r2SCAN gives rhombohedral Ag<sub>3</sub>AsSe<sub>3</sub> [R3c, no. 161] a lattice constant a of 11.38 Å, a lattice constant c of 8.962 Å, a density of 6.304 g/cm³ and a mean distance to the nearest neighbour of 2.486 Å. As measured, it has a = 11.299, c = 8.759 Å (diffraction). GLLB-SC gives zabuyelite (Li<sub>2</sub>CO<sub>3</sub>) (-0.75% (100) biaxial strain) a theoretical band gap of 8.60 eV. Experiment gives unstrained Li2CO3 (C2/c) an optical gap of 7.5 eV (roughly, between 7.1 and 7.6 eV by the onset's assumed shape, at 295 K, by reflection electron energy loss spectroscopy). MACE-MPA-0 (machine-learned potential) gives tetragonal RuRhAl<sub>2</sub> [P4/mmm, no. 123] a lowest optical phonon at the zone centre (negative if imaginary) of 137.2 cm⁻¹. HSE06@PBE gives a two-dimensional structure of BSb a theoretical smallest direct gap of 0.578 eV. PBEsol gives Hf3ZrO8 [P-43m] an electron effective mass of 0.99 m_e. HSE06@PBE gives orthorhombic MgZn<sub>3</sub>O<sub>4</sub> [Amm2, no. 38] (-3% strain along the [010] axis, no transverse cell relaxation) a theoretical smallest direct gap of 3.027 eV. When Mg0.25Zn0.75O (alloy, wurtzite, P63mc) is measured, the band gap is 3.8 eV (film, 300 K, optical absorption). HSE06@PBE gives Sn2SO5 [C2/m] (on the lattice of Pb2SO5) a theoretical smallest direct gap of 3.959 eV. PET-OMat-S (machine-learned potential) gives cubic InWO<sub>3</sub> [Pm-3m, no. 221] (uniaxial strain ∥ [001]: -0.75%) (remark: without LO-TO splitting) a highest zone-center phonon of 523 cm-1.